DFT results

- monoclinic Sn4AsI3Br2 (space group C2/m): evGW0@PBEsol calculated band gap 0.83 eV
- triclinic ScAsSSe3 (space group P1): evGW0@r2SCAN calculated band gap 1.58 eV
- CdTiO3 (space group R3c): HSE06 calculated band gap 3.94 eV; vs measured: CdTiO3 (Pnma): band gap 2.8 eV (powder, diffuse reflectance)
- 4H-tin disulfide, at 2 GPa: rev-vdW-DF2 calculated band gap 0.77 eV; vs measured: SnS2 (4-layer polytype, P63mc) at ambient pressure: band gap 2.22 eV (optical absorption)
- cubic TaHfWMo (space group F-43m), on the lattice of TaNbWMo: MS2 calculated band gap 0.00 eV
- monoclinic Cu2ZnSnS2Se2 (space group C2): HSE06 calculated band gap 0.98 eV
- orthorhombic Al3AsSb2 (space group Imm2), at 4.5 GPa: PBE0 calculated band gap 2.26 eV
- orthorhombic Al2In (space group Pmmn): r2SCAN+rVV10 calculated band gap 0.00 eV